First-principles data

Compound, Symmetry, Case, lab value, Theory, Remark, Result
PdSr2, "I4/mmm, #139", "Au incorporated on the Pd sublattice, 1 in 9", -, DFT-r2SCAN, -, N(E) within ~0.4 eV of EF 0.621 states/eV per atom
BiInSn, -, "(100)-oriented film, about 9 Å thick, with Tl for the outermost In", -, DFT-PBEsol, -, electron work function 3.96 eV
Pd3Se4Tl2, "Fmmm, #69", -, -, PET-OMat-S (machine-learned potential), without LO-TO splitting, highest optical phonon frequency at Γ 241 cm-1
Mg2O4Si, "P-3m1, #164", "Ga incorporated on the Mg sublattice (site 1 of 2), 1 in 12", undoped Mg2O4Si (Pnma): optical gap 8.4 eV (optical absorption and reflectivity), DD-r2SCANH, -, calculated largest eigenvalue gap in the neighborhood of the Fermi level 4.065 eV; calculated highest occupied to lowest unoccupied eigenvalue gap 3.429 eV; total spin moment ms of the cell 1 μ_B; maximum spin magnetic moment on a single atom 0.537 μ_B
β-MoO4Zn, -, "Ge incorporated on the O sublattice (2-fold site), 12.5% Ge", "undoped MoO4Zn (wolframite, P2/c): band gap 3.22 eV", DD-PBE0, -, calculated largest eigenvalue gap in the neighborhood of the Fermi level 1.677 eV; calculated highest occupied to lowest unoccupied eigenvalue gap 1.677 eV; total spin moment ms of the cell 2 μ_B
Pd5ScTe, "P4/mmm, #123", "Se incorporated on the Te sublattice, 1 in 4", -, MS-PBEl, doubtful: it includes the strain energy of another functional's geometry, substitution energy E_sub 0.48 eV
HI2K(100) surface, "I4/mcm, #140", 3.9 Å film, -, DFT-PBEsol, -, electron affinity χ 2.19 eV
Ag3Al5(010) surface, "Cm, #8", 5.8 Å film, -, PET-OMat-S (machine-learned potential), -, surface energy γ 0.84 J m⁻²
Co2Cu5(100) surface, "Immm, #71", 3.7 Å film, -, MS0, -, electron work function 4.39 eV
HfFe5B2, Immm, "Cl substituting for B, 25% Cl", -, DFT (LDA), -, N(E) within ~0.4 eV of EF 0.947 states/eV per atom; spin polarization near EF -35.48 %; total spin moment ms of the cell 18.15 μ_B; maximum spin magnetic moment on a single atom 2.113 μ_B
Ag2Pt7(0001) surface, "P-31m, #162", 13.8 Å film, -, r2SCAN+SOC, doubtful: it includes the strain energy of another functional's geometry, surface energy γ 1.41 J m⁻²
TaTe5, Cmcm, -, -, r2SCAN+D3(BJ)-ATM, doubtful: it includes the strain energy of another functional's geometry, enthalpy of formation -0.18 eV atom⁻¹
AgHgNb3, "Fmm2, #42", -, -, DFT-r2SCAN, -, N(E) within ~0.4 eV of EF 0.565 states/eV per atom; Hill-averaged shear modulus GH 53.54 GPa; Young's modulus E in the Hill approximation 142.9 GPa; mixing energy relative to Nb3Ag2 and Nb3Hg2 in the I4/mmm structure -24.45 meV per atom; Voigt-Reuss-Hill Poisson ratio ν_VRH 0.335; polycrystalline longitudinal elastic wave velocity vl 4.497 km s⁻¹
ordered HfS1.4Se0.6, -, "As incorporated on the S sublattice (site 6 of 7) in a sheet, 1 in 14", -, DFT-PBEsol, doubtful, total spin moment ms of the cell 0.252 μ_B; maximum spin magnetic moment on a single atom 0.037 μ_B
Ge2NiSr(100) surface, "Cmmm, #65", 4.1 Å film, -, WC, "doubtful: the cells may differ in a second way, such as a distortion that only some of them made, so their differences needn't come from the stated change", electron work function 2.93 eV
Engel's salt (KMgH9C2O10), -, "neutral H vacancy defect (site 1 of 5), 46-atom cell", -, MS-B86bl, -, total spin moment ms of the cell 1 μ_B; maximum spin magnetic moment on a single atom 0.336 μ_B
AuGa6La, "P4/mmm, #123", -, -, r2SCAN-L, -, N(E) within ~0.4 eV of EF 0.284 states/eV per atom
scheelite-type MoO4Sr, "I4_1/a, #88", "Cd incorporated on the Sr sublattice, 1 in 4", -, DFT-r2SCAN, -, substitution energy E_sub 5.35 eV
CaGa4(010) surface, "C2/m, #12", 6.1 Å film, -, r2SCAN+SOC, doubtful, electron work function 3.80 eV
Ag7Ba2Mg, "P-4m2, #115", "neutral Mg-on-Ba antisite defect, 30-atom cell, from the pure elements", -, MACE-MPA-0 (machine-learned potential), -, energy of formation 1.61 eV
Fe6ScSn6, "P6/mmm, #191", "Zn incorporated on the Sn sublattice (site 3 of 3), 1 in 18", -, DFT-r2SCAN, -, N(E) within ~0.4 eV of EF 0.480 states/eV per atom; spin polarization near EF -18.40 %; total spin moment ms of the cell 43.33 μ_B; maximum spin magnetic moment on a single atom 2.698 μ_B
GaNbZr, "I4/mmm, #139", -, -, DFT-HSE06, -, N(E) within ~0.4 eV of EF 0.642 states/eV per atom
GaHRbSb(11-20) surface, "P3m1, #156", 6.5 Å film, -, HISS, -, calculated Eg 1.78 eV
AsKNa2S4, "I-42m, #121", "neutral As-on-Na antisite defect, 32-atom cell, from the pure elements", -, DFT-HSE06, doubtful: it includes the strain energy of another functional's geometry, energy of formation 3.98 eV
C8CrMo3W4, "Amm2, #38", "neutral Mo vacancy defect (site 2 of 3), 32-atom cell, from the pure elements", -, DFT-HSE06, doubtful: it includes the strain energy of another functional's geometry, energy of formation 6.95 eV
AuPt2Sr6(11-20) surface, "P-31m, #162", 11.1 Å film, -, SOGGA, -, calculated Eg 0.00 eV
TiAg8, I4/mmm, -, -, PET-OMat-S (machine-learned potential), -, enthalpy of formation 0.06 eV atom⁻¹
Cu2HfS3, P21/m, "(010) surface, 9.1 Å film", -, DFT-r2SCAN, -, electron affinity χ 4.70 eV
Cu2HgSiSTe3, Cm, "In substituting for Hg, 1 in 4", -, DFT-PBEsol, -, substitution energy E_sub 0.12 eV
Ti6Pb2O, P-3m1, -, -, DFT-r2SCAN, -, cell volume per atom 16.6 A^3/atom
MoCo2Ni, I4/mmm, "neutral Mo-on-Ni antisite, 32-atom cell", -, MS1, -, N(E) within ~0.4 eV of EF 0.924 states/eV per atom
Mo5N8V3, "P2/m, #10", "neutral N vacancy defect (site 2 of 4), 32-atom cell", -, DFT-r2SCAN, -, mean outward relaxation of the nearest neighbours around the defect 0.009 angstrom; maximum displacement of a host atom from its unrelaxed position 0.073 angstrom